We ran PBEsol on AgTlI2 (I4/mcm, tetragonal) and found that its volume is 31.9 Å³ per atom. As measured, it has a volume of 33.30 Å³/atom (diffraction).
We ran r2SCAN on a neutral oxygen vacancy (V_O) (next to 1 Mg, 2 Si and 1 Zn) in MgZn3Si2O8 (Imm2, orthorhombic) (28-atom supercell, elemental reference states) and found that its defect formation enthalpy ΔHf is 6.10 eV.
When germanium-site gallium (Ga_Ge) (next to 2 Ge, 7 Si, 3 Ti and 2 Zr) in ZrTi3Ge3Si5 (P2, monoclinic) (site fraction 1/9) is calculated with HSE06, the electronic density of states near the Fermi level (within about 0.4 eV) is 0.306 states/eV per atom.
When a neutral Ag-on-Al antisite (site 4 of 4) in AgCuAl4 (P3m1) (24-atom cell) is calculated with LDA, the electronic density of states near the Fermi level (within about 0.4 eV) is 0.331 states/eV per atom.